Simulation summary

CdCl2-type NiI2 (space group R-3m), sheet, 2 layers | GGA-PBEsol (remark: not the ground state) | net moment: 0.67 μB/atom
SrMn2As2 (space group P-3m1) | GGA-PBEsol (remark: not the ground state) | net moment: 0.92 μB/atom
orthorhombic tridymite (SiO2) (space group C222_1), (110) facet, 4.4 Å thick film | PBE+D3 | computed smallest direct gap: 5.528 eV; vs expt.: bulk SiO2 (P42/mnm): optical gap = 8.75 eV (single crystal, 290 K, optical absorption threshold)
SnGe4SiN8 (space group C2/m), neutral Sn-on-Ge antisite (SnGe) (4-fold site), simulation box of 28 atoms | r²SCAN | mean outward shift of the defect site's first shell of neighbours: 0.107 Å | largest shift of a host atom: 0.133 Å
(100)-oriented HInO2 surface (space group Pmn2_1), 6.7 Å thick film | PBE+D4 | ionization energy: 6.67 eV
zinc-blende GaAs (space group F-43m) | PET-OMat-S (machine-learned potential) | energy of formation: -0.33 eV/atom; vs expt.: formation enthalpy = -71 kJ/mol, or -0.368 eV/atom (298 K)
cubic antiperovskite Sr3NSb, Bi replacing Sb (BiSb), substituted fraction x = 1/7 | GGA-PBE | lattice constant a: 5.221 Å | mean distance from the doped site to its 12 nearest neighbours: 3.705 Å | change in volume per atom: 0.341 %
(11-20)-oriented CuPt-ordered InP0.5As0.5 surface, 6.3 Å thick film | GGA-PBE | ionization energy: 5.12 eV
Ga4Se3S (space group P3m1), neutral Ga-on-S antisite, under -2.4% of biaxial strain in the (0001) plane, 32-atom cell | LDA (remark: doubtful: the moment doesn't fit the electron count, so bands are partly filled on this k-mesh) | net spin moment of the cell: 0.657 μB | largest spin moment on one atom: 0.093 μB
(010)-oriented VWGe2Si2 surface (space group Cmmm), 16.1 Å thick film | PET-OMat-S (machine-learned potential) | surface energy: 1.59 J/m2
ordered Cs1.5Rb0.5Se3 (space group Cm) | HSE06@PBE | computed band gap: 1.40 eV
SnSi2Ge3 (space group P3m1), neutral Si vacancy (site 2 of 2), 24-atom cell | r²SCAN | mean outward shift of the defect site's first shell of neighbours: -0.106 Å | largest shift of a host atom: 0.344 Å